{"compound": "spinel ZnCr2O4", "method": "SCAN", "bulk modulus [GPa]": 207, "measured": "bulk modulus = 183.1 GPa (spinel)"}
{"compound": "ferroelectric NaNO2", "method": "HSE06 hybrid DFT", "bulk modulus [GPa]": 26, "measured": "bulk modulus = 21.9 GPa (single crystal, X-ray diffraction in a diamond anvil cell)"}
{"compound": "delafossite AgGaO2", "space_group": "R-3m, rhombohedral", "method": "PBEsol, Reuss's bound at 300 K, on the crystal relaxed again in that", "bulk modulus [GPa]": 145, "measured": "bulk modulus = 169 GPa (3-layer polytype, powder, synchrotron XRD to 9.7 GPa)"}
{"compound": "C15 ZrCr2", "space_group": "Fd-3m", "method": "MS2", "bulk modulus [GPa]": 193, "measured": "bulk modulus = 162 GPa (C15)"}